Simulation summary

SevenNet-l3i5 (machine-learned potential) run on Co3Ag2Cu2 in I4mm finished: elastic constant C44 = 58.29 GPa, Poisson's ratio (Hill average) = 0.355, longitudinal speed of sound in a polycrystal = 4.804 km/s, transverse speed of sound in a polycrystal = 2.279 km/s, elastic Debye temperature = 319.8 K
r²SCAN run on Y4SnGeSe2 in P2/m finished: density of states within about 0.2 eV of the Fermi level = 0.206 states/eV per atom
PET-OMat-S (machine-learned potential) run on ScNbRu in Pmmm finished: shear modulus (Hill average) = 66.14 GPa, Young's modulus (Hill average) = 172.2 GPa, Poisson's ratio (Hill average) = 0.302, longitudinal speed of sound in a polycrystal = 5.553 km/s, transverse speed of sound in a polycrystal = 2.958 km/s, elastic Debye temperature = 379.0 K
LDA run on NaCrSe2 in P-3m1 finished: largest spin moment on one atom = 3.269 μB [experimental value: NaCrSe2 (R-3m): ordered moment = 2.36 μB (for Cr, powder neutron diffraction)]
Stillinger-Weber (force field) run on CdSe in R3m finished: elastic constant C44 = 28.93 GPa, Poisson's ratio (Hill average) = 0.255, longitudinal speed of sound in a polycrystal = 4.073 km/s, transverse speed of sound in a polycrystal = 2.334 km/s, elastic Debye temperature = 255.2 K [experimental value: CdSe (P63mc): Poisson's ratio = 0.38 (polycrystal, 295 K, from pulse-echo speeds of sound), longitudinal speed of sound = 3.63 km/s, transverse speed of sound = 1.622 km/s (polycrystal, 295 K, ultrasonic pulse-echo), Debye temperature = 181 K]
WC run on TiReAs2 in Pmc21 finished: density of states within about 0.2 eV of the Fermi level = 0.544 states/eV per atom
r2SCAN+D3(BJ) run on C46H44N6Se2 in P-1 (remark: doubtful) finished: electron effective mass = 3.14 m_e
HSE run on Co3PdPt2 in Amm2, magnetic moments reversed on every other (110) plane finished: magnetic moment = 0.00 μB/atom
MACE-MPA-0 (machine-learned potential) run on MgMnCu2N in P4/mmm (remark: not the ground state) finished: elastic constant C44 = 54.20 GPa, Poisson's ratio (Hill average) = 0.322, longitudinal speed of sound in a polycrystal = 5.417 km/s, transverse speed of sound in a polycrystal = 2.777 km/s, elastic Debye temperature = 398.6 K
r²SCAN run on TiNiZn5 in P4/mmm, (001)-plane biaxial strain: +2.4% (remark: doubtful) finished: energy relative to the unstrained cell = 2.896 meV/atom
sX-LDA run on SeS in C2 finished: calculated band gap = 2.03 eV
WC run on GaAl4P2As3 in I-4m2 finished: calculated band gap = 1.36 eV
rVV10 run on GeCl2F3I in Cmce, at 0.5 GPa finished: calculated band gap = 1.40 eV
B3PW91 run on C4H9NO4Se in Pc, at 4.5 GPa finished: calculated band gap = 5.19 eV
GGA-PBEsol run on PdNi5 in P-62m, using the MnNi5 cell parameters finished: transverse speed of sound in a polycrystal = 2.936 km/s, elastic Debye temperature = 447.0 K
r2SCAN+D3(BJ) run on W2Mo2S5Te3 in P3m1, -0.8% axial strain in the [11-20] direction finished: energy relative to the unstrained cell = 0.835 meV/atom, uniaxial stress, positive in tension = -1.564 GPa
rev-vdW-DF2 run on In6TeSe2S3 in P3m1, -2% uniaxial strain along [11-20] finished: energy relative to the unstrained cell = 2.082 meV/atom, uniaxial stress, positive in tension = -1.139 GPa
TM run on K2O in P42/mnm finished: electron effective mass = 0.32 m_e
mBEEF run on cubic Mn2FeGa finished: calculated band gap = 0.00 eV
HSE06+D3 run on CdN3 in P2_1/c finished: calculated smallest direct gap = 2.400 eV
PET-MAD-S 1.6 (machine-learned potential) run on Pb2CdZnSe4 in Pm (remark: without LO-TO splitting) finished: highest zone-center phonon = 200 cm-1
LAK run on L12 Pt3Al, (111)-plane biaxial strain: +2% finished: calculated band gap = 0.00 eV
r²SCAN run on KSnAs in P6_3mc, biaxially strained by +2% in the (10-10) plane, cell otherwise fixed finished: electron effective mass = 0.11 m_e
GGA-PBEsol run on CrFe2S4 in P-1 (remark: doubtful) finished: volume = 13.0 Å³/atom